Simulation summary

Formula  Symmetry  Functional  Result  experiment
cubic Ti6ZnSi  Pm-3, no. 200  HSEsol  Hill-averaged Poisson ratio 0.265; polycrystalline longitudinal sound velocity 6.821 km s⁻¹; S-wave velocity of the polycrystalline material 3.855 km s⁻¹; ΘD (elastic) 514.0 K  -
La3AlS  Pm-3m  optB88-vdW  Hill-averaged Poisson ratio 0.298; polycrystalline longitudinal sound velocity 4.260 km s⁻¹; S-wave velocity of the polycrystalline material 2.284 km s⁻¹; ΘD (elastic) 237.2 K  -
cubic HfNi4Pt  F-43m, no. 216  PBEsol  Hill-averaged Poisson ratio 0.295; polycrystalline longitudinal sound velocity 5.287 km s⁻¹; S-wave velocity of the polycrystalline material 2.849 km s⁻¹; ΘD (elastic) 409.2 K  -
cubic Ti3ZnC  Pm-3m, no. 221  HSE06  Hill-averaged Poisson ratio 0.197; polycrystalline longitudinal sound velocity 8.036 km s⁻¹; S-wave velocity of the polycrystalline material 4.935 km s⁻¹; ΘD (elastic) 670.3 K  -
cubic Zr3VO  Pm-3m, no. 221  PBEsol+U  Hill-averaged Poisson ratio 0.313; polycrystalline longitudinal sound velocity 5.955 km s⁻¹; S-wave velocity of the polycrystalline material 3.107 km s⁻¹; ΘD (elastic) 402.6 K  -
cubic Ba3AlO  Pm-3m, no. 221  LDA  Hill-averaged Poisson ratio 0.288; polycrystalline longitudinal sound velocity 3.676 km s⁻¹; S-wave velocity of the polycrystalline material 2.006 km s⁻¹; ΘD (elastic) 212.9 K  -
cubic TiAl3  -  PET-OMAD-S (machine-learned potential)  Hill-averaged Poisson ratio 0.249; polycrystalline longitudinal sound velocity 7.122 km s⁻¹; S-wave velocity of the polycrystalline material 4.115 km s⁻¹; ΘD (elastic) 546.7 K  TiAl3 (I4/mmm): Poisson's ratio 0.196 (ultrasonic pulse echo), Debye temperature 681 K (single crystal, 295 K, from elastic constants, ultrasonic velocities)
monoclinic NiC2N2SeS  Cm, no. 8  rVV10  Hill-averaged Poisson ratio 0.303  -